First-principles data

DFT (PBEsol) gives MgZnO2 in C2/m (uniaxially strained by +2% along [010]) a calculated bandgap of 1.87 eV. When Mg0.5Zn0.5O (alloy) is measured, the band gap is 4.5 eV (film).
mBJ gives Ge2Zr3O10 in R-3m (external pressure of 2 GPa) a directional harmonic mean hole mass ⟨1/m_h*⟩⁻¹ of 1.134 m₀.
MEAM (force field) predicts that rock-salt TiN in Fm-3m (-1.5% biaxial strain in the (110) plane) has a volume per atom of 9.3 A^3/atom. When unstrained TiN (Fm-3m) is measured, the volume is 9.49 Å³/atom (diffraction).
DFT (r2SCAN) predicts that a sheet of MoSe2 has an IP of 5.58 eV.
DFT-LDA gives GaAlNAs in Pmm2 (+0.75% uniaxial strain along [100]) a ⟨v_F⟩ of 3.971 10⁵ m/s, a total energy per atom referenced to zero strain of 0.271 meV atom⁻¹ and a stress along the uniaxial loading direction (positive for tension) of 0.527 GPa.
MACE-MPA-0 (machine-learned potential) predicts that Pb2CdSe3 in P-3m1 has an incompressibility of 48 GPa.
DFT (PBEsol) gives NaPF6 in Fm-3m a calculated bandgap of 7.23 eV.
rVV10 predicts that NaBiS2 in I41/amd (biaxially strained by +3% in the (001) plane) has an electron effective mass m* of 0.16 m₀.
DFT (PBE) gives an ultrathin sheet of Sb6STe8 (biaxial strain ε_∥ = +2.4%) an IP of 5.04 eV.
DFT (PBEsol) gives AgTaW2 in Cmm2 an E_f of 0.20 eV/atom.
HSE06@PBE predicts that an ultrathin sheet of MoS2 has a calculated bandgap of 2.32 eV.
AM05 gives TaVSe5 in I4mm (remark: doubtful: it includes the strain energy of another functional's geometry) an E_f of -0.18 eV/atom.